{"formula": "LSO (lutetium orthosilicate)", "case": "(10-1)-oriented surface", "xc": "r2SCAN+rVV10", "ionization energy (IE) calculated with a semilocal XC functional [eV]": 7.48, "electron affinity at the semilocal level [eV]": 2.49}
{"formula": "CoGa2O4", "sg": "Fd-3m", "xc": "r2SCAN+U", "mean atomic volume [A^3/atom]": 10.4}
{"formula": "TaNbO4", "sg": "C2/m", "xc": "DFT-HSE06", "calculated minimum direct band gap [eV]": 1.15, "calculated Eg (with SOC) [eV]": 0.84}
{"formula": "double perovskite Lu2NiMnO6", "xc": "r2SCAN+U", "ρ [g/cm^3]": 8.83, "E_hull (compound itself excluded from the hull) [meV atom⁻¹]": -13}
{"formula": "GeSiS4", "sg": "P2_1/c, #14", "xc": "DFT-r2SCAN", "net magnetization [μB per atom]": 0.00}
{"formula": "anosovite-type tritantalum pentanitride", "xc": "DFT-HSE06", "calculated minimum direct band gap [eV]": 2.48, "calculated Eg (with SOC) [eV]": 2.28}
{"formula": "intermetallic PuNiGa", "sg": "P-62m, #189", "xc": "DFT-r2SCAN", "mean atomic volume [A^3/atom]": 17.6}
{"formula": "strontium vanadium oxide (Sr8V6O19)", "sg": "Amm2, #38", "xc": "DFT-r2SCAN", "remark": "the magnetic order is undecided", "largest atomic magnetic moment [Bohr magnetons]": 1.27, "magnetization [T]": 0.00, "energetic preference for ferromagnetism over the lowest-lying alternative ordering [meV per magnetic atom]": -6}
{"formula": "Zr4BN2", "sg": "C2/m, #12", "case": "(001)-oriented surface", "xc": "DFT-r2SCAN", "remark": "on (001), with the saddle 0.96 eV below the gas", "Ea(H2O(g) dissociative adsorption, r2SCAN) [eV]": 0.00}
{"formula": "Mg2PN3", "sg": "Cmc2_1, #36", "xc": "DD-RSH-CAM", "calculated Eg (DD-RSH-CAM) [eV]": 6.02, "experiment": "optical gap 5.0 eV (at an unstated temperature, by diffuse reflectance spectroscopy)"}
{"formula": "intermetallic CaNi2Hg", "sg": "Pmma, #51", "case": "(001)-oriented surface", "xc": "RPA, on RPBE's structures", "remark": "relaxed again to a volume 8% larger than its try's", "CO adsorption energy (RPA) [eV]": -0.25}
{"formula": "Ge5TeSe4", "sg": "Cm, #8", "case": "(010)-oriented surface", "xc": "the study of adsorption in HSE06+D4 (starting from r2SCAN+rVV10's structures)", "E_ads of CO (HSE06+D4) [eV]": -0.24}
{"formula": "Ag4TeS5", "sg": "I4/m", "xc": "r2SCAN+rVV10", "crystal elongation from the Wulff construction": 1, "flatness of the equilibrium crystal shape": 1.09, "surface area fraction of the dominant form on the equilibrium crystal shape [%]": 28, "⟨γ⟩_Wulff [J/m²]": 0.593, "formation energy of a 5-nanometer particle [eV atom⁻¹]": 0.026, "equilibrium morphology sphericity": 0.96}
{"formula": "CaGa4O7", "sg": "C2/c", "case": "(111) surface", "xc": "DFT-r2SCAN", "specific surface energy [J/m²]": 1.09}
{"formula": "indium gallium oxide (In3Ga5O12)", "sg": "Ia-3d, #230", "case": "Ag interstitial (Ag_{i})", "xc": "r2SCAN, against HSE06's band edges", "energy separation between the deepest defect level and the nearest band edge [eV]": 1.45}
{"formula": "WMo7Se16", "sg": "Cm", "xc": "DFT-HSE06", "calculated bandgap energy [eV]": 1.42}
{"formula": "intermetallic In5Bi3", "sg": "I4/mcm, #140", "xc": "RPBE", "remark": "relaxed again to a c axis 10% longer than its try's", "ΔE_CO* (RPBE) [eV]": -0.01}
{"formula": "BaGa(BO3)F2", "sg": "P6_3/m, #176", "case": "(10-10)-oriented surface", "xc": "r2SCAN+rVV10", "specific surface energy [J/m²]": 1.11}
{"formula": "HgCdSeS", "sg": "R3m, #160", "xc": "r2SCAN+rVV10", "mean atomic volume [A^3/atom]": 27.0}
{"formula": "scandium titanium nitride (Sc2TiN3)", "sg": "P-3m1, #164", "xc": "r2SCAN+rVV10", "shear elastic modulus [GPa]": 190, "E-modulus [GPa]": 452}
{"formula": "gamma titanium monoaluminide", "case": "(110)-oriented surface", "xc": "DFT-r2SCAN", "vacuum work function [eV]": 4.09}
{"formula": "MnNi4Ga3", "sg": "P4/mmm", "xc": "DFT-r2SCAN", "vF (rms) [10⁵ m/s]": 4.49, "ħω_p,a [eV]": 5.20, "ωp,b [eV]": 5.20, "c-axis plasma frequency [eV]": 2.88}
{"formula": "silver nickel fluoride (Ag2NiF4)", "sg": "P2_1/c, #14", "case": "(100)-oriented surface", "xc": "learned potential, on a structure that it relaxed and DFT didn't", "adsorption energy of CO predicted by a machine-learned interatomic potential on its own optimized structure, with no DFT optimization [eV]": -0.57}
{"formula": "Ir6Al19", "sg": "C2/m", "xc": "r2SCAN, harmonic", "lowest Γ-point optical phonon frequency (r2SCAN, negative if imaginary) [cm⁻¹]": 28, "frequency of the top phonon branch at Γ at the r2SCAN level, ignoring LO-TO splitting [cm⁻¹]": 508, "minimum r2SCAN phonon frequency at cell-doubling zone-boundary points (negative if imaginary) [cm⁻¹]": -47, "largest imaginary phonon frequency (r2SCAN, given as negative, 0 if none) [cm⁻¹]": -47, "highest r2SCAN phonon frequency [cm⁻¹]": 508}